DFT results

1. MgTiF6 (magnesium fluorotitanate) in R-3, Ga replacing Ti (Ga_Ti), 1 in 4: DD-r2SCANH (remark: doubtful: the run may have ended in a false, metastable or unconverged electronic or spin state) calculated widest gap near the Fermi level 8.176 eV, calculated gap between filled and empty levels 0.000 eV
2. SrCa3Sn4O12 in Pm, neutral O vacancy defect (v_O) (site 3 of 8), 40-atom cell: DD-r2SCANH calculated widest gap near the Fermi level 2.946 eV, calculated gap between filled and empty levels 2.946 eV
3. InGaS3 in P61, Cl replacing S (Cl_S) (site 2 of 3), 1 in 18: DFT-PBEsol (remark: doubtful: the moment doesn't fit the electron count, so bands are partly filled on this k-mesh) calculated widest gap near the Fermi level 1.491 eV, calculated gap between filled and empty levels 0.000 eV [measured: undoped InGaS3 (P61): band gap = 2.73 eV (imaging spectroscopic ellipsometry)]
4. USeO5 in P21/m: rVV10 calculated widest gap near the Fermi level 1.911 eV, calculated gap between filled and empty levels 1.911 eV
5. BaLaAgS3 in C2/m: MS1 calculated widest gap near the Fermi level 1.551 eV, calculated gap between filled and empty levels 1.551 eV
6. La2SiO5 in P21/c, Ca substituting for La (8-fold site), 1 in 8: DFT-r2SCAN calculated widest gap near the Fermi level 4.949 eV, calculated gap between filled and empty levels 0.174 eV [measured: La2SiO5 (P21/c): optical gap = 4.94 eV (undoped, indirect-allowed Tauc plot, diffuse reflectance)]
7. monoclinic magnesium wolframate, Si replacing W (Si_W), 1 in 4: DFT-HSE06 calculated widest gap near the Fermi level 2.337 eV, calculated gap between filled and empty levels 1.962 eV, net spin moment of the cell 2 μB, largest spin moment on one atom 0.671 μB [measured: undoped MgWO4 (P2/c): band gap = 4.95 eV (77 K, excitation threshold of thermally stimulated luminescence)]
8. SrB2S4 in Cc, Bi substituting for S (site 2 of 4), 1 in 24: HISS (remark: doubtful: the cell isn't fully relaxed) calculated widest gap near the Fermi level 1.914 eV, calculated gap between filled and empty levels 1.914 eV, net spin moment of the cell 1 μB, largest spin moment on one atom 0.196 μB
9. ScAsS3 in Pnma, Bi replacing As (Bi_As), 1 in 8: HSE06+D3(BJ) calculated widest gap near the Fermi level 1.411 eV, calculated gap between filled and empty levels 1.411 eV
10. CdHg2Se3 in Cc, Sb substituting for Cd, 25% Sb: DFT-r2SCAN calculated widest gap near the Fermi level 0.439 eV, calculated gap between filled and empty levels 0.000 eV
11. YVO4 (yttrium vanadate) in I41/amd, Br replacing O (Br_O), 1 in 24: DD-PBE0 (remark: doubtful) calculated widest gap near the Fermi level 2.996 eV [measured: undoped YVO4 (I41/amd): band gap = 3.7 eV (host lattice of activated phosphor)]
12. SrLa2ZrO6 in R3: DFT-HSE06 calculated widest gap near the Fermi level 5.718 eV, calculated gap between filled and empty levels 5.718 eV
13. NaBaIrH6 in F-43m, Cd replacing Ir (Cd_Ir), 1 in 4: PBE0 calculated widest gap near the Fermi level 2.517 eV, calculated gap between filled and empty levels 0.000 eV, net spin moment of the cell 1 μB, largest spin moment on one atom 0.107 μB
14. NaCu2H2Se2O10 in C2/m: revPBE0 (remark: doubtful) calculated widest gap near the Fermi level 1.562 eV
15. ScInSe2 in R-3m: DFT-r2SCAN calculated widest gap near the Fermi level 0.381 eV, calculated gap between filled and empty levels 0.381 eV
16. rutile magnesium difluoride in P42/mnm, Ca replacing Mg (Ca_Mg), 1 in 8: revPBE0 calculated widest gap near the Fermi level 10.14 eV, calculated gap between filled and empty levels 10.14 eV [measured: undoped MgF2 (P42/mnm): optical gap = 11.8 eV (single crystal)]